Simulation summary

Calculations on Cr1 Cs1 F6 K2 [Fm-3m] with PBE+U yield a unit-cell parameter a of 9.417 Å.
With DFT-r2SCAN, we obtain for O8 Si3 Zr1 [P3] a unit-cell parameter a of 5.280 Å, a lattice parameter c of 9.140 Å, a density of 2.283 g/cm³, an avg. NN distance rNN of 1.640 Å, a shortest bond length from O to its first coordination sphere of 1.603 Å and a maximum first-shell bond length around oxygen of 1.621 Å.
Calculations on β-MoSi2 [P6222] with DFT-PBEsol yield a unit-cell parameter a of 4.573 Å, a lattice parameter c of 6.565 Å, a density of 6.373 g/cm³ and an avg. NN distance rNN of 2.551 Å. Experiment gives it a = 4.596, c = 6.55 Å (CrSi2 type, hexagonal, 300 K) and a density of 6.32 g/cm³ (β, CrSi2 type).
Calculations on W3GeSi5 [Cm] (+3.6% biaxial strain in the (001) plane) with DFT-PBEsol yield a unit-cell parameter a of 8.817 Å, a unit-cell parameter b of 3.336 Å, a lattice parameter c of 9.573 Å, a density of 9.809 g/cm³, an avg. NN distance rNN of 2.628 Å and a shortest bond length from Si to its first coordination sphere of 2.609 Å.
Calculations on As1 Cd3 P1 [Cmme] with DFT-PBEsol yield a unit-cell parameter a of 8.617 Å, a unit-cell parameter b of 8.998 Å, a lattice parameter c of 6.272 Å, a density of 6.052 g/cm³ and an avg. NN distance rNN of 2.673 Å.
Calculations on Al5 Ni3 [P4/mmm] (-1% biaxial strain in the (001) plane) with DFT-PBEsol yield a unit-cell parameter a of 3.800 Å, a lattice parameter c of 7.016 Å, a density of 5.098 g/cm³, an avg. NN distance rNN of 2.535 Å, a shortest bond length from Al to its first coordination sphere of 2.484 Å and a maximum first-shell bond length around aluminum of 2.692 Å.
Calculations on Al16 Ir1 Ni6 Zr6 [Fm-3m] with DFT-PBE yield a unit-cell parameter a of 12.12 Å.
With DFT-PBEsol, we obtain for α-Ta5Si3 [I4/mcm] a unit-cell parameter a of 6.505 Å, a lattice parameter c of 11.82 Å, a density of 13.13 g/cm³, an avg. NN distance rNN of 2.552 Å, a shortest bond length from Si to its first coordination sphere of 2.396 Å and a maximum first-shell bond length around silicon of 2.956 Å. In the lab, it shows a = 6.516 Å (T2, tetragonal) and a density of 13.06 g/cm³ (X-ray).
With DFT-PBE, we obtain for wurtzite InSb (-1% biaxial strain in the (11-20) plane) a unit-cell parameter a of 4.655 Å, a lattice parameter c of 7.623 Å, a density of 5.445 g/cm³, an avg. NN distance rNN of 2.856 Å, a shortest bond length from Sb to its first coordination sphere of 2.856 Å and a maximum first-shell bond length around antimony of 2.864 Å. Experiment gives InSb (P63mc) a = 4.571, c = 7.522 Å (nanostructure, X-ray diffraction). Experiment gives unstrained InSb (F-43m) a density of 5.775 g/cm³ (298 K).
With DFT-PBEsol, we obtain for Co4GeSi3 [R3] a unit-cell parameter a of 6.271 Å, a lattice parameter c of 7.732 Å, a density of 7.428 g/cm³, an avg. NN distance rNN of 2.320 Å, a shortest bond length from Si to its first coordination sphere of 2.309 Å and a maximum first-shell bond length around silicon of 2.773 Å.
Calculations on Ga1 Li1 P2 Sr1 [I-4m2] (+1% uniaxial strain along [110]) with DFT-PBEsol yield a unit-cell parameter a of 3.902 Å, a lattice parameter c of 12.68 Å, a density of 3.890 g/cm³, an avg. NN distance rNN of 2.602 Å, a shortest bond length from Sr to its first coordination sphere of 3.222 Å and a maximum first-shell bond length around strontium of 3.254 Å.
Calculations on rutile-type ZrO2 (+2.4% biaxial strain in the (001) plane) with DFT-PBEsol yield a unit-cell parameter a of 4.970 Å, a lattice parameter c of 3.197 Å, a density of 5.182 g/cm³, an avg. NN distance rNN of 2.103 Å, a shortest bond length from O to its first coordination sphere of 2.103 Å and a maximum first-shell bond length around oxygen of 2.148 Å. Experiment gives unstrained ZrO2 (phase not stated) a density of 5.76 g/cm³.
With DFT-PBEsol, we obtain for Mg2SSe [R-3m] a unit-cell parameter a of 3.757 Å, a lattice parameter c of 36.82 Å, a density of 3.533 g/cm³ and an avg. NN distance rNN of 2.648 Å.
Calculations on ZrNi2 [Fd-3m] with DFT-PBE yield a unit-cell parameter a of 6.970 Å, a density of 8.185 g/cm³ and an avg. NN distance rNN of 2.606 Å. As measured, it has a = 6.915 Å (C15).
Calculations on Mn1 Sn2 [I4/mcm] with DFT-PBE yield a unit-cell parameter a of 6.619 Å, a lattice parameter c of 5.401 Å, a density of 8.207 g/cm³, an avg. NN distance rNN of 2.778 Å, a shortest bond length from Sn to its first coordination sphere of 2.818 Å and a maximum first-shell bond length around tin of 3.497 Å. In the lab, it shows a = 6.66, c = 5.44 Å (CuAl2 type, X-ray diffraction).
With DFT-PBE, we obtain for α-cristobalite SiO2 [P41212] (-1.2% biaxial strain in the (001) plane) a unit-cell parameter a of 5.030 Å, a lattice parameter c of 7.093 Å, a density of 2.224 g/cm³, an avg. NN distance rNN of 1.625 Å, a shortest bond length from Si to its first coordination sphere of 1.625 Å and a maximum first-shell bond length around silicon of 1.625 Å. Experimentally, unstrained SiO2 (low cristobalite, P41212) has a density of 2.3 g/cm³ (296 K). Experimentally, unstrained SiO2 (low-cristobalite, P41212) has a = 4.97, c = 6.94 Å.
Calculations on B4 Mn6 Sr1 [P-3m1] with DFT-PBE yield a unit-cell parameter a of 5.757 Å and a lattice parameter c of 5.080 Å.
With DFT-PBE, we obtain for O6 Si2 Sn1 [C222] (at 4 GPa) a unit-cell parameter a of 5.228 Å, a unit-cell parameter b of 9.296 Å, a lattice parameter c of 5.873 Å, a density of 3.152 g/cm³, an avg. NN distance rNN of 1.657 Å and an avg. NN distance at the Sn site (4 neighbors) of 1.929 Å.
With DFT-PBE, we obtain for Cs6CdZnBr10 [I-42m] (+1% biaxial strain in the (001) plane) a unit-cell parameter a of 9.988 Å, a lattice parameter c of 15.63 Å, a density of 3.779 g/cm³, an avg. NN distance rNN of 3.046 Å, a shortest bond length from Br to its first coordination sphere of 2.441 Å and a maximum first-shell bond length around bromine of 4.576 Å.
Calculations on Cu2 S3 Sn1 [Cc] (-2.4% uniaxial strain along [010]) with DFT (LDA) yield a unit-cell parameter a of 6.593 Å, a unit-cell parameter b of 11.02 Å, a lattice parameter c of 6.619 Å, a density of 5.040 g/cm³, an avg. NN distance rNN of 2.263 Å and a shortest bond length from Sn to its first coordination sphere of 2.394 Å. Measurements on Cu2 S3 Sn1 (Cc) find a = 6.66, b = 11.54, c = 6.66 Å (powder, XRD, on the paper's own axes). Measurements on unstrained Cu2 S3 Sn1 (monoclinic, Cc) find a density of 4.708 g/cm³ (X-ray density).
With DFT-r2SCAN, we obtain for B2 Ga3 N5 [I-4m2] a unit-cell parameter a of 2.891 Å, a lattice parameter c of 21.53 Å, a density of 5.550 g/cm³, an avg. NN distance rNN of 1.761 Å, a shortest bond length from N to its first coordination sphere of 1.669 Å and a maximum first-shell bond length around nitrogen of 1.895 Å.
With DFT-PBE, we obtain for Fe4 Mg7 Pr13 [R3m] a unit-cell parameter a of 9.862 Å and a lattice parameter c of 23.85 Å.
Calculations on ordered Cd0.75Zn0.25S [Cm] with DFT-r2SCAN yield a unit-cell parameter a of 15.06 Å, a unit-cell parameter b of 4.060 Å, a lattice parameter c of 7.065 Å, a density of 4.613 g/cm³, an avg. NN distance rNN of 2.441 Å and an angle between the a and c axes of the conventional cell of 117.8 °.
Calculations on Ge1 Ni1 Pt3 Si3 [Pm] (-2% uniaxial strain along [100]) with DFT-PBEsol yield a unit-cell parameter a of 5.380 Å, a unit-cell parameter b of 3.596 Å, a lattice parameter c of 5.937 Å, a density of 11.58 g/cm³, an avg. NN distance rNN of 2.374 Å and a shortest bond length from Ge to its first coordination sphere of 2.382 Å.